Simulation summary

compound; symmetry; case; method; V/N [A^3/atom]; expt.
tetragonal ZrSiO4; P4/mmm, No. 123; -; PBE+D3(BJ)-ATM; 9.6; ZrSiO4 (I41/amd): volume = 10.90 Å³/atom (diffraction)
MgZnO2; C2/m; -; GGA-PBEsol; 9.5; -
C14 Laves phase TiFe2; P63/mmc, No. 194; -1% (11-20) biaxial strain; EAM (force field); 13.1; unstrained TiFe2 (P63/mmc): volume = 13.00 Å³/atom (diffraction)
Ta3W3N4; P4mm; +0.5% uniaxial strain along [110]; GGA-PBEsol; 11.5; -
orthorhombic Ta3As5; Pmmm, No. 47; under 12 GPa; GGA-PBE; 16.1; -
trigonal YAl2N3; P-3m1, No. 164; -; PET-MAD-S 1.6+D3(BJ) (machine-learned potential); 12.4; -
rhombohedral ZrTi6N7; R-3m, No. 166; +1.5% strain applied along the [1-100] axis; GFN1-xTB (tight binding); 9.3; -
orthorhombic Ni2InBi; Pmn21, No. 31; -; GGA-PBEsol; 16.9; -
hexagonal MnRh3B2C2; P-6m2, No. 187; -; MS2; 9.6; -
CsCl-type MgLa; -; -; PET-OMAD-S (machine-learned potential); 30.0; volume = 31.29 Å³/atom (diffraction)
trigonal ZrMoCN; P3m1, No. 156; -; PET-MAD-S 1.6 (machine-learned potential); 11.7; -
cubic PtCuGa; F-43m, No. 216; -; MACE-MPA-0 (machine-learned potential); 16.1; -
SiO2; C2; -; Vashishta (force field); 16.9; SiO2 (P3221): volume = 12.54 Å³/atom (diffraction)
orthorhombic TiSnO4; Cmmm, No. 65; -; rigid-ion Morse (force field); 11.2; -
cubic TiFe; Pm-3m, No. 221; -; GGA-PBEsol; 12.5; volume = 13.18 Å³/atom (diffraction)
Al4GeSiS10; Pmn21; +0.8% biaxial strain in the (001) plane; GGA-PBE; 22.1; -
Ba2ZrTiO6; P4/mmm; +0.8% uniaxial strain along [110]; r²SCAN; 13.9; -
monoclinic Ge2Sb2Te5; Cm, No. 8; -; GGA-PBEsol; 29.7; -
orthorhombic Li2SiO3; Cmc21, No. 36; -; PET-OMat-S (machine-learned potential); 10.1; volume = 9.84 Å³/atom (diffraction)
trigonal Hf2SnO6; P-3m1, No. 164; under 7.5 GPa; PET-MAD-S 1.6+D3(BJ) (machine-learned potential); 10.4; -
CSiO4; Imm2; -; MACE-MPA-0+D3(BJ) (machine-learned potential); 12.6; -
Ta4AsBr; P4mm; -; vdW-DF-cx; 19.4; -
cubic CeCuBi; F-43m, No. 216; -; PET-OMat-S (machine-learned potential); 25.9; -
PtPdTe2Se2; Pm; -; PET-OMAD-S (machine-learned potential); 21.6; -
trigonal PbHg2S2Se; P3m1, No. 156; -; PET-MAD-S 1.6 (machine-learned potential); 30.3; -
hexagonal PdPt2; P63/mmc, No. 194; -; SevenNet-l3i5 (machine-learned potential); 15.9; -
trigonal Al2NP; P3m1, No. 156; under 10 GPa; LDA; 13.6; -
tetragonal K3VO4; I-42m, No. 121; -; r²SCAN; 20.1; volume = 17.82 Å³/atom (diffraction)
rhombohedral ZnRuP2; R3m, No. 160; +1.6% (0001) biaxial strain; PET-OMat-S (machine-learned potential); 19.3; -
rhombohedral LiSbF4; R-3m, No. 166; -; SevenNet-0 (machine-learned potential); 13.2; -
rhombohedral RuRh; R-3m, No. 166; -0.75% (11-20) biaxial strain; GGA-PBE; 13.8; -
trigonal CuZnS2; P3m1, No. 156; +3% (0001) biaxial strain; PET-MAD-S 1.6 (machine-learned potential); 19.1; -